| crystal | space group | case | functional | remark | result | lab value |
|---|---|---|---|---|---|---|
| AlSiSb | P3m1 | -1.5% biaxial strain in the (11-20) plane | DFT-PBEsol | - | volume 25.6 Å³ per atom | - |
| Fe5Co2Ni | R3m | +1.2% biaxial strain in the (0001) plane | DFT-PBEsol | - | volume 11.2 Å³ per atom | - |
| TiRh<sub>4</sub>Zn<sub>2</sub>Ge | P4/mmm, no. 123 | - | DFT-r2SCAN | - | density of states within about 0.2 eV of the Fermi level 0.284 states/eV per atom | - |
| TaNb<sub>6</sub>MoC<sub>4</sub> | P3m1, no. 156 | - | PET-OMAD-S (machine-learned potential) | without LO-TO splitting | top optical phonon 654 cm⁻¹ | - |
| CdMg<sub>2</sub>SSe<sub>2</sub> | Imm2, no. 44 | - | DFT-PBEsol | - | energy of formation -1.04 eV per atom | - |
| CrAl | Fd-3m, no. 227 | +3% (110) biaxial strain | rMS-RPBEl | - | volume 14.5 Å³ per atom | - |
| Ti<sub>3</sub>TaC<sub>3</sub> | Cmcm, no. 63 | (010) biaxial strain, ε<sub>∥</sub> = +1.6%, ε<sub>⊥</sub> = 0 | DFT-HSE06 | - | theoretical band gap 0.00 eV | - |
| Pb<sub>2</sub>Sn<sub>2</sub>MgS<sub>5</sub> | R3m, no. 160 | - | r²SCAN-L | doubtful: it includes the strain energy of another functional's geometry | energy of formation -0.73 eV per atom | - |
| A15 trivanadium silicide | Pm-3n, no. 223 | - | DFT-PBEsol | doubtful | shear modulus (Hill average) 50.64 GPa; Young's modulus (Hill average) 140.4 GPa; Poisson's ratio (Hill average) 0.387; longitudinal speed of sound in a polycrystal 6.801 km/s; transverse speed of sound in a polycrystal 2.924 km/s; elastic Debye temperature 421.8 K | Young's modulus = 213 GPa (ultrasonic), Poisson's ratio = 0.298, longitudinal speed of sound = 7.12 km/s (by ultrasound), transverse speed of sound = 3.82 km/s (by ultrasound), Debye temperature = 330 K |
| CoPt<sub>7</sub> | Fm-3m, no. 225 | - | r²SCAN+SOC | doubtful: the run may have ended in a false, metastable or unconverged electronic or spin state | net moment 0.53 μB per atom | - |
| SrPd<sub>5</sub>Ge<sub>2</sub> | Immm, no. 71 | +1.2% (001) biaxial strain | DFT-PBEsol | - | volume 17.6 Å³ per atom | - |
| HfTaMoS<sub>6</sub> | R3, no. 146 | - | DFT (LDA) | doubtful | energy of formation -1.20 eV per atom | - |